Calculated properties

Calculations on ScTaC$_{2}$ (R-3m, rhombohedral) with DFT-r2SCAN yield a net spin moment of 0.00 μB/atom. Calculations on BaP2 (C2/c) with derived from diffusion Monte Carlo on cohesion (with LDA's fixed nodes, against r²SCAN+rVV10) yield a DMC lowering of the cohesive energy of 0.26 eV per atom. With DFT-r2SCAN, we obtain for Co$_{2}$BeSi (P2$_{1}$, monoclinic) (remark: the magnetic order is undecided) a net spin moment of 0.25 μB/atom. With r²SCAN+U, we obtain for CaLa$_{2}$NiO$_{6}$ (Cmc2$_{1}$, orthorhombic) a mean atomic volume of 15.3 Å³/atom. With r²SCAN+rVV10, we obtain for Bi$_{2}$Ge$_{3}$Te$_{6}$ (R-3m, rhombohedral) a calculated minimum direct energy gap of 0.66 eV. When it is measured, the band gap is 0.24 eV (0 K). With the learned potential PET-MAD, at its own relaxed structure and not DFT's, we obtain for mercury thioindate (I-4, tetragonal) an equilibrium volume V$_{0}$ from a machine-learned potential of 26.25 Å³/atom, a MLIP formation energy of -0.602 eV per atom and an energy above competing phases from a machine-learned potential of 37 meV atom⁻¹. When HgIn2S4 (Fd-3m) is measured, the volume is 22.57 Å³/atom (diffraction). With DFT-HSE06, we obtain for Th$_{2}$ONTe$_{2}$ (Immm, orthorhombic) a calculated E$_{gap}$ of 0.55 eV. With DFT-HSE06, we obtain for Ba$_{2}$OTe (I4/mcm, tetragonal) a calculated E$_{gap}$ of 0.98 eV. Measurements on Ba2OTe (P4/nmm) find an optical gap of 2.93 eV (for light polarised perpendicular to c, at an unstated temperature, by optical absorption, on a thin flake of a single crystal).